DFT results

WTeO<sub>6</sub> (10-10) in R-3 (t<sub>film</sub> = 4.4 Å) was studied in HSEsol, where its theoretical VBM–CBM gap equals 2.55 eV.
Within DFT (PBEsol), the (100) surface of RuPd2NiGe2 in P4/nmm (3.6 Å film) is found to have a theoretical VBM–CBM gap of 0.00 eV.
sodium yttrium sulfide (11-20) in R-3m (t<sub>film</sub> = 8.0 Å) was studied in HSE06@PBE, where its theoretical VBM–CBM gap equals 3.58 eV. In experiments on NaYS2 (R-3m), the band gap is 4.01 eV (doped, band edge in photoluminescence excitation).
CdZn<sub>2</sub>Te<sub>3</sub> (11-20) in P3m1 (t<sub>film</sub> = 4.5 Å) was studied in HSE06@PBE, where its theoretical VBM–CBM gap equals 2.90 eV.
Within HSEsol, Ga2AlAs2Sb in Imm2 is found to have a theoretical VBM–CBM gap of 1.19 eV.
SiGeN<sub>2</sub>O in P2<sub>1</sub> was studied in PBE0@PBE, where its theoretical VBM–CBM gap equals 5.89 eV.
Within DFT (PBEsol), the (101) surface of TiTa2Ru3 in P4/mmm (8.7 Å film) is found to have a theoretical VBM–CBM gap of 0.00 eV.
Within HSE06@PBE, an ultrathin sheet of PbSn<sub>3</sub>O<sub>4</sub> in Pmm2 (1L) is found to have a theoretical VBM–CBM gap of 3.39 eV.